When Ba2Pt4GeSb3 in P-4m2 is calculated with DFT (PBEsol), the volume is 22.9 Å³ per atom.
When BeHg3S4 in I-42m is calculated with r2SCAN meta-GGA, the electron effective mass is 0.10 electron masses.
We ran r2SCAN meta-GGA on orthorhombic Bi2Se3 in Pnma (+2.25% shear strain between [010] and [001]) and found that its electron effective mass is 0.30 electron masses. When unstrained Bi2Se3 (trigonal, R-3m) is measured, the electron mass is 0.15 m_e (density-of-states).
We ran DFT (PBEsol) on Al5B2P2As5 in R3m (+3% biaxial strain in the (0001) plane) (remark: doubtful: the gap is so narrow that the bands may be inverted) and found that its hole mass (harmonic mean over directions) is 0.225 m_e.
We ran HISS on Ti2MnFe in Pm-3m and found that its computed band gap is 0.00 eV.
We ran DFT-LDA on Cd2HgZnS4 in Pm (+1.5% biaxial strain in the (001) plane) and found that its volume is 23.3 Å³ per atom.
When Cr2Te3 (chromium(III) telluride) in R-3 (on the lattice of Ti2Te3) is calculated with r2SCAN meta-GGA, the density of states within about 0.2 eV of the Fermi level is 0.241 states/eV per atom, the spin polarisation near the Fermi level is 72.98 % and the largest spin moment on one atom is 3.490 μB. In the lab, unstrained Cr2Te3 (trigonal, Cr-deficient NiAs-type, P-31c) shows an ordered moment of 2.6 μB (for Cr, neutron diffraction).
We ran HSE06 hybrid DFT on MgTi3C in Pm-3m (on the lattice of MgZr3C) and found that its density of states within about 0.2 eV of the Fermi level is 0.529 states/eV per atom.
We ran HSE06+D3 on MoClI3 in P63mc (on the lattice of HfClI3) and found that its magnetic moment is 0.40 μB per atom.
We ran GLLB-SC on Mg2HgZnS4 in I-42m and found that its electron effective mass is 0.24 electron masses.
We ran r2SCAN meta-GGA on monoclinic aluminum niobate (-1.6% uniaxial strain along [010]) and found that its longest distance from Al to its first shell of neighbours is 1.976 Å and its mean transverse strain is 0.442 %.
We ran r2SCAN meta-GGA on Mg4Hf4Cu3AgZn4 in P-43m (remark: doubtful) and found that its density of states within about 0.4 eV of the Fermi level is 0.357 states/eV per atom.
When ScCl3 (scandium chloride) in Pmmn (on the lattice of YCl3) is calculated with r2SCAN+D3(BJ), the median energy of the optical transitions is 7.246 eV.
When AuZn2Sn in P4/mmm is calculated with r2SCAN meta-GGA, the density of states within about 0.2 eV of the Fermi level is 0.370 states/eV per atom, the mean Fermi velocity is 11.86 10⁵ m/s, the elastic constant C11 is 78.05 GPa, the elastic constant C12 is 77.05 GPa, the elastic constant C13 is 73.90 GPa and the elastic constant C33 is 83.22 GPa.
When Mg2AgAlTe4 in I-42m is calculated with BEEF-vdW, the bulk modulus is 36 GPa.
We ran r2SCAN+SOC on Hf2Ti2IrCu in P4/mmm (-2.4% biaxial strain in the (001) plane) and found that its volume is 16.5 Å³ per atom.
When CoAu5 in Cmmm is calculated with DFT (PBEsol) (remark: not the ground state), the magnetic moment is 0.28 μB per atom.
When NaBiPb2O6 in P4mm is calculated with PBE0, the computed band gap is 2.15 eV.
We ran rVV10 on C8H8I4 in P21/c and found that its hole mass (harmonic mean over directions) is 1.248 m_e.
We ran optPBE-vdW on GaAl4AsSb4 in Imm2 (remark: doubtful: it includes the strain energy of another functional's geometry) and found that its formation energy is -0.25 eV per atom.
We ran DFT (PBEsol) on VMnFeGa in F-43m (+3.6% uniaxial strain along [111]) and found that its volume is 11.7 Å³ per atom.
When PbMg2As2O8 in R-3 is calculated with HSE06 hybrid DFT, the volume is 12.5 Å³ per atom.
When LaZn2In in Pmma is calculated with r2SCAN meta-GGA, the volume is 22.3 Å³ per atom.
When CdZn4S3Se2 in I-4m2 is calculated with DFT (PBEsol), the electron effective mass is 0.12 electron masses.